First-principles data

compound  space group  case  method  remark  computed band gap E_g [eV]  expt.
Pb7Se2Te5  C2/m  -  CAM-B3LYP  -  3.28  -
CdSiN2  I-42d  at 20 GPa  DFT-PBEsol  -  2.29  -
NaVCl3  P63/mmc  -  DFT-HSE06  not the ground state  2.46  -
Ga2AuPt3Mg4  C2  +3% biaxial strain in the (001) plane  HSE12s  -  0.00  -
VZrHf2N4  P-6m2  -  DFT-HSE06  -  0.00  -
NbAlPb2O6  Pmm2  -  optB86b-vdW  -  1.97  -
SnMgPb3S5  R3m  on the lattice of Pb3CdSnS5  LC-ωPBE  -  4.48  -
aluminium nitride  P4_2/mnm  -3% uniaxial strain along [110]  DD-RSH-CAM  -  6.08  unstrained AlN (wurtzite, P63mc): band gap = 6.2 eV (298 K)
AuCuPd2Sc2  Amm2  -  HSE12s  -  0.00  -
CH2N4  P1  -  DFT (LDA)  -  4.76  -
Al2AuPt  Fm-3m  on the lattice of PtPdAl2  AM05  -  0.00  -
BiAlGaSb  Cc  +1.5% shear strain between [001] and [010]  HISS  -  0.86  -
Sc6B2InSn  Fm-3m  -  rSCAN  -  0.00  -
dilithium oxide  P4_2/mnm  +2% biaxial strain in the (001) plane  HSEsol  -  4.77  unstrained Li2O (Fm-3m): band gap = 8.0 eV (single crystal)
Au2Ag2SeS  Pm  -  GW (G₀W₀@r2SCAN)  -  1.36  -
Mn3MgSTe3  C2  -  HISS  doubtful  2.75  -
Nb2Ti2N3  C2/m  -  HISS  -  0.00  -
Zn2BeSSe2  Imm2  -  DFT-HSE06  -  3.17  -
stannite-type copper zinc tin selenide  -  -0.8% uniaxial strain along [110]  DFT-r2SCAN  -  0.00  unstrained Cu2ZnSnSe4 (I-4): band gap = 1.0 eV
NbMn4In  F-43m  -  rSCAN  -  0.00  -
AlGaN2  Pmc2_1  -2% biaxial strain in the (001) plane  DD-RSH-CAM  -  5.14  -
Cd5Mg2S7  R3m  -  HISS  -  2.96  -
SnSiO4  Cmmm  +2% biaxial strain in the (010) plane  GLLB-SC  -  4.02  -
TaNaOCl4  C2  -2.4% biaxial strain in the (100) plane  DD-RSH-CAM  -  5.18  -
Na2RbP  R-3m  -  DFT-HSE06  -  0.73  -
NaSbSe2  R-3m  -  SCAN0  -  1.87  NaSbSe2 (Fm-3m): band gap = 1.3 eV (298 K, approximate)
VCu4  C2/m  -  DFT-r2SCAN  not the ground state  0.00  -
Ag2MgSiSe4  I-4  -  DD-RSH-CAM  -  2.62  -
NaRhSe2  R3m  -  DFT-r2SCAN  -  0.93  -
WMoY2O8  C2  -  PBEsol+DMFT  -  0.69  -
BiLi2CsBr6  R-3  -  DFT (LDA)  -  3.20  -
InAgSTe  I2_12_12_1  -  GW (G₀W₀@HSE06)  -  1.23  -